Computed values

- ScBi3S6 (P21/m, monoclinic), neutral Bi-on-Sc antisite (Bi_Sc), 40-atom simulation cell, with respect to the elemental phases: HSE06 hybrid DFT (remark: doubtful: it includes the strain energy of another functional's geometry) formation energy E_f 4.02 eV
- GaSe2, I atom occupying a Se lattice site (I_Se) (2-fold site) in a sheet, 1 of 48 replaced: DFT (PBEsol) a 3.779 Å, lattice parameter b 7.714 Å, distance between the outermost atomic planes 3.964 Å, average of the 2 shortest interatomic distances from the doping site 3.045 Å, change in the in-plane area per atom -0.069 %
- Sn3Si4C3 (P1, triclinic), neutral C vacancy (V_C) (site 3 of 3), 30-atom host supercell: AM05 DOS near E_F (about ±0.4 eV) 0.261 states/eV per atom
- Pt3CuNiAl3 (I4mm, tetragonal): r2SCAN meta-GGA DOS near E_F (about ±0.4 eV) 0.421 states/eV per atom, Pt3Cu2Al3–Pt3Ni2Al3 mixing energy (P4mm endmembers as reference) 1.315 meV/atom
- Zr2PdH2, (100)-oriented film, thickness of about 8 Å, with substitution of the outermost H by F: DFT (PBEsol) calculated band gap 0.00 eV
- CsAuC2 (P4/mmm), (110) surface, 16.7 Å film: PET-MAD-S 1.6 (machine-learned potential) surface energy per unit area 0.16 J m⁻²
- ZrCoC (10-10) (P-62m, hexagonal), 10.3 Å slab: HSE12s (remark: doubtful) work function Φ 2.96 eV
- RbH2OF (Pnma, orthorhombic), Se atom occupying a F lattice site (Se_F), 1 of 8 replaced: PBEsol+D3 calculated largest energy gap near the Fermi level 3.533 eV, calculated HOMO-LUMO gap 0.161 eV
- Ga4N2AsSb (P-4m2, tetragonal), neutral Ga-on-Sb antisite (Ga_Sb), 32-atom host supercell: DFT (PBEsol) (remark: doubtful) DOS near E_F (about ±0.4 eV) 0.213 states/eV per atom
- K4NiPdTe4 (C2/m, monoclinic): HSE12 (remark: doubtful: it includes the strain energy of another functional's geometry) K2PdTe2–K2NiTe2 mixing energy (Immm endmembers as reference) -2.499 meV/atom
- Sr2Au4AgSn3 (P-4m2, tetragonal), neutral Au-on-Sn antisite (Au_Sn) (4-fold site), 30-atom host supercell: r2SCAN meta-GGA average displacement of first-nearest-neighbor atoms away from the defect site 0.066 Å, largest host-atom relaxation distance 0.113 Å
- Ni6In2C (111) (Fm-3m, cubic), 8.6 Å slab: PET-OMat-S (machine-learned potential) surface energy per unit area 1.25 J m⁻²
- CaZnP (C2/m, monoclinic): HSE06 hybrid DFT effective mass of electrons 0.48 m_e
- FrCrSe2 (R-3m, rhombohedral): DFT (PBEsol) stiffness matrix element C33 91.41 GPa, stiffness matrix element C44 29.54 GPa, maximum local spin moment 3.016 Bohr magnetons, ν_H 0.252, longitudinal acoustic velocity (polycrystalline average) 3.535 km s⁻¹, isotropic aggregate V_S 2.035 km s⁻¹
- gamma-manganese dioxide (001) (C2/m, monoclinic), 15.0 Å slab: HSE06 hybrid DFT (remark: not the ground state) calculated band gap 1.64 eV; vs expt.: bulk MnO2 (phase not stated): band gap = 0.25 eV
- Pd6Sn2Si, (10-10)-oriented film, thickness: approx. 12 Å, indexing: ordered cell, substitution: Pt for outermost Pd: DFT (PBEsol) avg. NN distance r_NN 2.520 Å, distance between the outermost atomic planes 10.22 Å, distance from a substituted site to the nearest host atom in the film 2.446 Å
- double perovskite La2NiRuO6, Sb atom occupying a Ni lattice site (Sb_Ni), 1 of 4 replaced: r2SCAN+rVV10 cell spin magnetic moment 11 Bohr magnetons, maximum local spin moment 1.654 Bohr magnetons
- HfTi5V2N4 (Pm), neutral Ti vacancy (site 3 of 5), 36-atom cell, from the pure elements: r2SCAN+SOC formation energy E_f 3.79 eV
- Ti5Ta3C4 (R3m, rhombohedral), neutral Ti vacancy (V_Ti) (site 3 of 3), 24-atom host supercell: r2SCAN meta-GGA (remark: doubtful: the average over energy may be far from the value at the Fermi level itself, and can even change the other way) DOS near E_F (about ±0.4 eV) 0.562 states/eV per atom
- Ca2RhNi3Sb4 (P-4m2, tetragonal): r2SCAN+rVV10 DOS near E_F (about ±0.4 eV) 0.570 states/eV per atom
- Mg5Pt3 (P-1, triclinic), neutral Mg vacancy (V_Mg) (site 3 of 3), supercell of 32 atoms, under platinum-rich conditions: DFT (PBEsol) formation energy E_f 1.12 eV
- LaLuO3 (lanthanum lutetium oxide) (P63/mmc, hexagonal): HSE06 hybrid DFT calculated largest energy gap near the Fermi level 4.725 eV, calculated HOMO-LUMO gap 4.725 eV; vs expt.: LaLuO3 (perovskite, Pnma): optical gap = 5.6 eV
- In2GaSe2S (P3m1, trigonal): r2SCAN+D3(BJ) a 3.880 Å, c-axis length 24.64 Å
- Ba2BiSbO6 (C2/m): DFT-LDA mean atomic volume 15.4 Å^3/atom; vs expt.: volume = 15.54 Å³/atom (diffraction)
- MgCuAgI4 (I-4): PET-MAD-S 1.6 (machine-learned potential) E_form -0.78 eV/atom
- CdSn2S3 (Imm2, orthorhombic), nanosheet, 1 monolayer: rVV10 E_form -0.49 eV/atom
- SnSeTe (010) (Pnma, orthorhombic), 8.0 Å slab: WC ionization energy 4.82 eV
- Ba3Ca (C2/m), neutral Ba vacancy (site 1 of 3), 32-atom cell: HSE03 DOS near E_F (about ±0.4 eV) 1.501 states/eV per atom
- V5GaAl2 (100) (I4/mmm, tetragonal), 3.7 Å slab: r2SCAN meta-GGA DOS near E_F (about ±0.2 eV) 1.217 states/eV per atom
- Fe4Pt3Co (P-1, triclinic): r2SCAN meta-GGA magnetic moment 1.93 μ_B/atom
- Ca2Pd (10-10) (P-62m, hexagonal), 13.6 Å slab: r2SCAN meta-GGA avg. NN distance r_NN 2.943 Å, z_max − z_min of the slab's atomic positions 12.56 Å, shortest interatomic distance 2.761 Å
- TbAgTe2 (100) (P-421m, tetragonal), 6.9 Å slab: DFT (PBEsol) (remark: not the ground state) ionization energy 5.27 eV